Crystal & Space group & Case & Functional & Remark & Theoretical bandgap energy [eV] & observed \\
\hline
Zn₅Tl₂S₈ & I4̄m2, no. 119 & - & HSE & - & 1.74 & - \\
KGaO₂ & I4̄2d, no. 122 & - & mBEEF & - & 3.87 & - \\
La₂LuAlO₆ & P2₁/c, no. 14 & - & WC & - & 4.21 & - \\
Zr₃SeTe₅ & P3m1, no. 156 & +0.8% biaxial strain in the (0001) plane & LDA & - & 0.00 & - \\
Al4CO4 & Cmc21 & +2% uniaxial strain along [010], other dimensions held & DD-RSH-CAM & - & 6.66 & - \\
γ-In₂S₃ & - & on the lattice of Y2S3 & rMGGAC & doubtful: the run may have ended in a false, metastable or unconverged electronic or spin state & 0.22 & In2S3 (γ, P-3m1): optical gap 1.44 eV (300 K, Sb-doped, absorption) \\
ordered GaP₀.₆As₀.₄ & R3m, no. 160 & - & GGA-PBEsol & - & 1.08 & GaP0.6As0.4 (alloy, F-43m): band gap 2.1 eV (300 K) \\
TiCoPtGa & I4̄m2, no. 119 & at 8 GPa & HSE & - & 0.00 & - \\